Calculations on K3NiO2(O2) [P-1] with r2SCAN+U yield a calculated band gap of 0.18 eV.

Calculations on CaCoO6Si2 pyroxene with PBE+U yield a calculated band gap of 3.34 eV.

With r2SCAN+rVV10, we obtain for half-Heusler RhSbTi [F-43m] a calculated band gap of 0.95 eV.

As measured, O2Sb2Se3Sr2 (P21/c) has an optical gap of 1.72 eV (at an unstated temperature, by diffuse reflectance, on a powder). With DD-r2SCANH with spin-orbit coupling, we obtain for O2Sb2Se3Sr2 [C2/c] a calculated band gap of 2.32 eV.

Calculations on CuGaI6Rb2 [P1] with DFT-HSE06 yield a calculated band gap of 2.35 eV.

With DFT-HSE06, we obtain for H6IrP3 [R32] a calculated band gap of 3.35 eV.

With DFT-HSE06, we obtain for CsS2Tm [R-3m] (remark: 4f levels left out) a calculated band gap of 2.91 eV.

Calculations on Cl12Mn7 [R-3] with DFT-r2SCAN yield a calculated band gap of 1.34 eV.

With DFT-r2SCAN, we obtain for CuS2Tb [P21/c] (remark: 4f levels left out) a calculated band gap of 1.51 eV.

With DFT-r2SCAN, we obtain for Be12C3N4 [R3] a calculated band gap of 2.55 eV.

With DFT-r2SCAN, we obtain for BaLu2MgO5 [Immm] a calculated band gap of 3.33 eV.

Calculations on F6SiSr [Cmc21] (start: r²SCAN) with GW (G₀W₀@r2SCAN) yield a calculated band gap of 12.81 eV.

With DFT-HSE06, we obtain for BaPtCl4 [P42/mmc] a calculated band gap of 3.08 eV.

Calculations on CsF6HfK [P3m1] with DFT-HSE06 yield a calculated band gap of 9.20 eV.

Calculations on F2KN3P2 [P31m] with DFT-HSE06 yield a calculated band gap of 6.66 eV.

Calculations on MgO3Te [R-3] with r2SCAN+rVV10 yield a calculated band gap of 3.64 eV.

Calculations on F7IrRb [P312] with DFT-r2SCAN yield a calculated band gap of 0.00 eV.

With DFT-HSE06, we obtain for BeCa2N4Sc2 [I4/mmm] a calculated band gap of 1.34 eV.

Calculations on CsHgLiSe2 [I-4m2] with r2SCAN+rVV10 yield a calculated band gap of 1.30 eV.

Calculations on MgCd2MnTe4 [Pmn21] with r2SCAN+rVV10 yield a calculated band gap of 1.89 eV.

Calculations on Mn5O8V [F-43m] with DFT-r2SCAN yield a calculated band gap of 0.00 eV.

Calculations on Rb2NaBiBr6 [Fm-3m] with DD-RSH-CAM with spin-orbit coupling yield a calculated band gap of 4.46 eV.

Calculations on HgO6Rb2Se2 [R-3m] with DFT-HSE06 yield a calculated band gap of 3.69 eV.

Experimentally, SSeSn (alloy, P-3m1) has a band gap of 1.59 eV (nanostructure, diffuse reflectance). With DFT-HSE06, we obtain for SSeSn [P3m1] a calculated band gap of 1.67 eV.